Formula, Symmetry, Case, Method, Remark, Result, experimental value
Ag₃Al₄, C2/m, "(100) face, thickness t = 11.4 Å", PBEsol, -, average nearest-neighbour interatomic distance 2.695 Å; film thickness (nucleus to nucleus) 10.29 Å; minimum atomic pair distance r_min 2.648 Å, -
Hg2TeS, P-4m2, -, PBE, doubtful: it includes the strain energy of another functional's geometry, energy relative to the composition-weighted average of HgTe and HgS in their F4̄3m forms 30.68 meV/atom, -
hafnium carbide (HfC), I4/mmm, "N_C, biaxial ε_∥ = +1% on (001), 25% N", PBEsol, -, a-axis length 3.289 Å; c lattice constant 4.554 Å; mean distance between the dopant and its 6 nearest neighbours 2.310 Å; relative change in volume per atom -0.706 %, -
wurtzite zinc oxide, -, "(101̄0) face, thickness t = 5.7 Å", PBE, -, average nearest-neighbour interatomic distance 1.896 Å; film thickness (nucleus to nucleus) 3.840 Å; minimum atomic pair distance r_min 1.873 Å, -
HfTaN₂, P6̄m2, "C_N, 1 out of 18", LDA, -, energy of substitution 1.97 eV, -
ordered Hg₀.₅Zn₀.₅Se₀.₅Te₀.₂₅S₀.₂₅, R3m, "(112̄0) face, thickness t = 6.4 Å", PBE, -, CBM depth below vacuum 4.37 eV, -
beta-gallium(II) sulfide, P6₃/mmc, -, PBE+D3(BJ), -, calculated E_g (direct) 1.590 eV, smallest direct gap = 2.92 eV (modulated reflectance at room temperature)
alpha-ZnP2, P43212, -, PET-MAD-S 1.6 (machine-learned potential), -, mean atomic volume 19.7 Å³ per atom, volume = 19.99 Å³/atom (diffraction)
NbMo, Cmmm, "(100) face, thickness t = 9.7 Å", PET-OMAD-S (machine-learned potential), -, surface energy σ 3.11 J m-2, -
Zr₂Ni, I4/mcm, "(101) face, thickness t = 8.0 Å", PBEsol, -, surface energy σ 1.98 J m-2, -
Ce2NiSi3, P-6m2, "(11-20) surface, 4.0 Å film", PBEsol, -, calculated energy band gap 0.00 eV, -
K2Au2GeSe4, Fddd, "(010) surface, 14.0 Å film", LDA, -, ionisation energy 5.31 eV, -
scandium trialuminide (ScAl₃), P4/mmm, "Ge_Al (site 1 of 2), biaxial ε_∥ = -1.5% on (001), 8.33% Ge", LDA, -, average DOS within approximately ±0.4 eV of the Fermi level 0.328 states/eV per atom, -
Ta₂NbN₃, R32, -, PBEsol, -, calculated energy band gap 0.00 eV, -
Tl2VCS, P-6m2, -, PBEsol, -, magnetic moment per atom 0.16 μB/atom, -
ilmenite-type MnNiO₃, -, "(0001) face, thickness t = 13.7 Å", PET-OMat-S (machine-learned potential), not the ground state, surface energy σ 0.90 J m-2, -
KMgSb, P4/nmm, -, LDA, -, mean atomic volume 29.9 Å³ per atom, volume = 31.65 Å³/atom (diffraction)
In4AsP3, P-43m, -, LDA, -, mean atomic volume 25.4 Å³ per atom, -
PbGe₃TeSe₃, Cm, -, PBE, -, S-wave velocity of the polycrystalline material 1.524 km/s; Θ_D (elastic) 166.7 K, -
CoNiF4, Cmmm, -, PBE, -, largest single-site spin moment (m_max) 2.674 μB, -
PbFCl-type bismuth oxybromide, -, "two-dimensional (2D) nanosheet, 3L", r2SCAN+D3(BJ), -, calculated energy band gap 2.63 eV, "bulk BiOBr (tetragonal matlockite, P4/nmm): optical gap = 2.64 eV"
PdNi, R3̄m, "(112̄0) face, thickness t = 6.7 Å", PBE, -, magnetic moment per atom 0.52 μB/atom, -
ZrTiSi4, Pmmn, "(010) surface, 5.4 Å film", LDA, doubtful, average DOS within approximately ±0.2 eV of the Fermi level 0.503 states/eV per atom, -
hexagonal zinc sulfide, -, "(101̄0) face, thickness t = 13.0 Å", HSE06, -, CBM depth below vacuum 2.92 eV, ZnS (phase not stated): electron affinity = 3.8 eV
Bi3SbSe3Te3, -, "neutral Se vacancy (next to 3 Bi) in a sheet, 20-atom cell", revPBE, -, ionisation energy 4.84 eV, -
ordered In₁.₅Al₀.₅O₃, R3, "Al_In[0] (site 1 of 3), supercell of 40 atoms", PBEsol, -, mean outward relaxation of the nearest neighbours around the defect -0.170 Å; maximum host-atom displacement 0.227 Å, -
BiSb3S3Te3, -, "neutral S-on-Te antisite (site 1 of 3) in a sheet, 20-atom cell", r2SCAN, doubtful, CBM depth below vacuum 4.88 eV, -
clausthalite (lead selenide), -, "(110) face, thickness t = 8.7 Å", LDA, -, average nearest-neighbour interatomic distance 2.825 Å; film thickness (nucleus to nucleus) 6.262 Å; minimum atomic pair distance r_min 2.821 Å, -
InGaPAs, R3m, "O substituting for P (next to 1 Ga and 3 In), 1 in 8", PBE, -, energy of substitution -1.12 eV, -
ZrVNi₄, C2/m, "(100) face, thickness t = 11.7 Å", PET-OMat-S (machine-learned potential), -, surface energy σ 2.05 J m-2, -
Ti₃Se₄, P6₃/m, "Vac_Ti[0], supercell of 28 atoms", PBE, -, mean outward relaxation of the nearest neighbours around the defect -0.014 Å; maximum host-atom displacement 0.084 Å, -
Li₂CdSnGe₂, R3m, "(112̄0) face, thickness t = 6.7 Å", PBE, -, WF 4.10 eV, -